According to DFT-PBEsol, CdHgSe<sub>4</sub>Zn<sub>2</sub> (Cm) has a calculated band gap E<sub>g</sub> of 0.31 eV.
At the PBEsol+U level, CZTSe (I-42m) (-2.4% axial strain in the [110] direction) (remark: doubtful: so small a gap may close between the k-points) shows a calculated band gap E<sub>g</sub> of 0.03 eV. When unstrained Cu2ZnSnSe4 (tetragonal (kesterite or stannite), I-4) is measured, the band gap is 0.93 eV (300 K, spectroscopic ellipsometry).
At the rev-vdW-DF2 level, CaGeRu<sub>2</sub>SiSr (P4mm) shows a calculated band gap E<sub>g</sub> of 0.00 eV.
According to DFT-HSE06, SrO2 (Pna21) (on the lattice of CaO2) has a calculated band gap E<sub>g</sub> of 5.86 eV.
According to TM, CN<sub>3</sub>RuTi<sub>3</sub> (Pmm2) has a calculated band gap E<sub>g</sub> of 0.00 eV.
At the DFT-HSE06 level, SnWS4 (Cm) shows a calculated band gap E<sub>g</sub> of 0.00 eV.
According to HISS+SOC, Ba<sub>2</sub>Cu<sub>3</sub>O<sub>5</sub> (Cmmm) has a calculated band gap E<sub>g</sub> of 0.00 eV.
According to BEEF-vdW, SSeW (R3m) ((0001) plane strained biaxially by +1%) has a calculated band gap E<sub>g</sub> of 1.15 eV. When SSeW (R3m) is measured, the optical gap is 1.84 eV (film, 1 layer, photoluminescence band centre).
At the HISS level, AgAuHf<sub>8</sub>Rh<sub>2</sub> (I4/mmm) ((110) plane strained biaxially by -3%) shows a calculated band gap E<sub>g</sub> of 0.00 eV.
According to DFT-HSE06, cubic Hf3N4 (I-43d) has a calculated band gap E<sub>g</sub> of 1.93 eV. In the lab, it shows a band gap of 1.8 eV (cubic (c-Hf3N4)).
According to DFT-HSE06, Fe<sub>2</sub>MgO<sub>3</sub> (Immm) (remark: doubtful: this method may have relaxed the cell to another structure than the given one) has a calculated band gap E<sub>g</sub> of 2.08 eV.
According to DFT-PBEsol, CdN<sub>2</sub>W (P6<sub>3</sub>mc) (keeping the ZnWN<sub>2</sub> lattice) has a calculated band gap E<sub>g</sub> of 0.00 eV.